Tl<sub>6</sub>Sb<sub>5</sub>Bi (space group P-4m2, tetragonal), uniaxially strained by -2% along [100] by PBE -> c-axis lattice parameter 20.70 Å, density ρ 7.143 g/cm^3, average distance from each atom to its closest neighbor 2.944 Å, smallest first-neighbour distance of thallium 2.934 Å, longest Tl–neighbour distance in the first coordination sphere 3.010 Å, ⟨ε<sub>⊥</sub>⟩ 0.684 %
matlockite-type BaFI (space group P4/nmm, tetragonal), uniaxially strained by +0.8% along [100] by PBEsol -> c-axis lattice parameter 7.836 Å, density ρ 5.642 g/cm^3, average distance from each atom to its closest neighbor 2.956 Å, smallest first-neighbour distance of barium 2.657 Å, longest Ba–neighbour distance in the first coordination sphere 2.674 Å, ⟨ε<sub>⊥</sub>⟩ -0.315 %; vs measured: BaFI (P4/nmm): density 5.45 g/cm³ (Eu-doped); unstrained BaFI (PbFCl type, P4/nmm): c = 7.96 Å
Bi<sub>2</sub>Sb<sub>2</sub>Se<sub>3</sub>Te<sub>3</sub> (space group R3m, rhombohedral), -3% biaxial strain parallel to (0001) by PBE+D3(BJ) -> c-axis lattice parameter 60.20 Å, density ρ 7.355 g/cm^3, average distance from each atom to its closest neighbor 2.955 Å, smallest first-neighbour distance of antimony 2.954 Å, longest Sb–neighbour distance in the first coordination sphere 2.987 Å, lattice strain Δd/d<sub>0</sub> of the (0001) planes 3.238 %
Ag<sub>3</sub>CuNi<sub>2</sub>Sn<sub>2</sub> (space group P-4m2, tetragonal), uniaxially strained by -0.8% along [100] by PBE -> c-axis lattice parameter 6.996 Å, density ρ 9.469 g/cm^3, average distance from each atom to its closest neighbor 2.745 Å, smallest first-neighbour distance of tin 2.714 Å, longest Sn–neighbour distance in the first coordination sphere 3.324 Å, ⟨ε<sub>⊥</sub>⟩ 0.360 %
ordered AlP<sub>0.5</sub>Sb<sub>0.5</sub> (space group P-4m2, tetragonal), uniaxially strained by +2.4% along [100] by PBE -> c-axis lattice parameter 5.806 Å, density ρ 3.374 g/cm^3, average distance from each atom to its closest neighbor 2.500 Å, smallest first-neighbour distance of aluminum 2.447 Å, longest Al–neighbour distance in the first coordination sphere 2.651 Å, ⟨ε<sub>⊥</sub>⟩ -0.595 %
Sr2ZrTiO6 (space group I4/m), -3% biaxial strain in the (110) plane by PBE -> c-axis lattice parameter 7.912 Å, density ρ 5.388 g/cm^3, average distance from each atom to its closest neighbor 2.084 Å, smallest first-neighbour distance of zirconium 2.039 Å, longest Zr–neighbour distance in the first coordination sphere 2.124 Å, lattice strain Δd/d<sub>0</sub> of the (110) planes 2.077 %
PbMgO<sub>2</sub> (space group P4/nmm, tetragonal) by PBE (remark: doubtful) -> c-axis lattice parameter 11.94 Å
HfZrGeSiO<sub>8</sub> (space group I-4, tetragonal), uniaxially strained by +0.75% along [100] by PBE -> c-axis lattice parameter 10.59 Å, density ρ 6.665 g/cm^3, average distance from each atom to its closest neighbor 1.801 Å, smallest first-neighbour distance of zirconium 2.187 Å, longest Zr–neighbour distance in the first coordination sphere 2.255 Å, ⟨ε<sub>⊥</sub>⟩ -0.243 %
V2RuFe (space group P4/mmm), -1.6% biaxial strain in the (100) plane by PBEsol -> c-axis lattice parameter 5.683 Å, density ρ 8.827 g/cm^3, average distance from each atom to its closest neighbor 2.488 Å, smallest first-neighbour distance of iron 2.465 Å, longest Fe–neighbour distance in the first coordination sphere 2.465 Å, lattice strain Δd/d<sub>0</sub> of the (100) planes 1.885 %
HgGeAsBi (space group R3m, rhombohedral) by PBE (remark: doubtful) -> c-axis lattice parameter 23.30 Å
HfMoTe4 (space group P-6m2) by rev-vdW-DF2 (remark: doubtful) -> c-axis lattice parameter 13.96 Å
NbCrSe2 (space group P-6m2), +2% biaxial strain in the (10-10) plane by PBEsol (remark: not the ground state) -> c-axis lattice parameter 8.418 Å, density ρ 5.996 g/cm^3, average distance from each atom to its closest neighbor 2.532 Å, smallest first-neighbour distance of niobium 2.577 Å, longest Nb–neighbour distance in the first coordination sphere 2.595 Å, lattice strain Δd/d<sub>0</sub> of the (10-10) planes -0.933 %
TiHfCN (space group R3m, rhombohedral), uniaxially strained by +1% along [11-20] by PBE -> c-axis lattice parameter 15.36 Å, density ρ 9.423 g/cm^3, average distance from each atom to its closest neighbor 2.203 Å, smallest first-neighbour distance of hafnium 2.251 Å, longest Hf–neighbour distance in the first coordination sphere 2.267 Å, ⟨ε<sub>⊥</sub>⟩ -0.208 %
Nb<sub>2</sub>CN (space group P4/mmm, tetragonal), uniaxially strained by +3% along [100] by r2SCAN -> c-axis lattice parameter 4.428 Å, density ρ 7.901 g/cm^3, average distance from each atom to its closest neighbor 2.214 Å, smallest first-neighbour distance of nitrogen 2.214 Å, longest N–neighbour distance in the first coordination sphere 2.243 Å, ⟨ε<sub>⊥</sub>⟩ -0.799 %
Rb<sub>2</sub>TeCl<sub>3</sub>Br<sub>3</sub> (space group R3m, rhombohedral), uniaxially strained by +3% along [11-20] by PBEsol -> c-axis lattice parameter 17.94 Å, density ρ 3.655 g/cm^3, average distance from each atom to its closest neighbor 2.845 Å, smallest first-neighbour distance of chlorine 2.541 Å, longest Cl–neighbour distance in the first coordination sphere 2.546 Å, ⟨ε<sub>⊥</sub>⟩ -0.781 %
ErZn<sub>5</sub> (space group P6/mmm, hexagonal), uniaxially strained by -0.5% along [0001] by PBE -> c-axis lattice parameter 4.214 Å; vs measured: unstrained ErZn5 (P6/mmm): a = 5.388, c = 4.185 Å (diffraction)
Ca2AsF (space group R-3m), at 10 GPa by PBEsol (remark: doubtful) -> c-axis lattice parameter 10.10 Å, average distance from each atom to its closest neighbor 2.405 Å
ordered HgSe<sub>0.5</sub>Te<sub>0.5</sub> (space group R3m, rhombohedral), +1% biaxial strain parallel to (10-10) by PBEsol -> c-axis lattice parameter 22.12 Å, density ρ 7.909 g/cm^3, average distance from each atom to its closest neighbor 2.701 Å, smallest first-neighbour distance of selenium 2.654 Å, longest Se–neighbour distance in the first coordination sphere 2.714 Å, lattice strain Δd/d<sub>0</sub> of the (10-10) planes -1.156 %
19H-SiC (space group P3m1, trigonal), +0.5% biaxial strain parallel to (10-10) by r2SCAN -> c-axis lattice parameter 48.08 Å, density ρ 3.197 g/cm^3, average distance from each atom to its closest neighbor 1.886 Å, smallest first-neighbour distance of carbon 1.885 Å, longest C–neighbour distance in the first coordination sphere 1.902 Å, lattice strain Δd/d<sub>0</sub> of the (10-10) planes -0.147 %; vs measured: unstrained SiC (19H, P3m1): a = 3.08, c = 47.85 Å; unstrained SiC (phase not stated): density 3.18 g/cm³ (fibre)
Pt2CuIn (space group P4/mmm), -1% uniaxial strain along [100] by PBE -> c-axis lattice parameter 3.850 Å, density ρ 14.91 g/cm^3, average distance from each atom to its closest neighbor 2.786 Å, smallest first-neighbour distance of platinum 2.786 Å, longest Pt–neighbour distance in the first coordination sphere 2.868 Å, ⟨ε<sub>⊥</sub>⟩ 0.398 %
MoRu<sub>3</sub> (space group P-6m2, hexagonal), uniaxially strained by +3% along [11-20] by PBE -> c-axis lattice parameter 8.685 Å, density ρ 11.49 g/cm^3, average distance from each atom to its closest neighbor 2.672 Å, smallest first-neighbour distance of molybdenum 2.730 Å, longest Mo–neighbour distance in the first coordination sphere 2.825 Å, ⟨ε<sub>⊥</sub>⟩ -0.828 %
ZnGeTi2O6 (space group R3) by PBE (remark: doubtful) -> c-axis lattice parameter 14.60 Å
Cd<sub>2</sub>HfGeO<sub>6</sub> (space group R3, rhombohedral), at a pressure of 4 GPa by PBEsol (remark: doubtful) -> c-axis lattice parameter 13.46 Å
ScLuTi2O6 (space group P-3m1), +2.4% biaxial strain in the (10-10) plane by PBE -> c-axis lattice parameter 12.44 Å, density ρ 5.531 g/cm^3, average distance from each atom to its closest neighbor 2.047 Å, smallest first-neighbour distance of oxygen 1.955 Å, longest O–neighbour distance in the first coordination sphere 2.245 Å, lattice strain Δd/d<sub>0</sub> of the (10-10) planes -2.294 %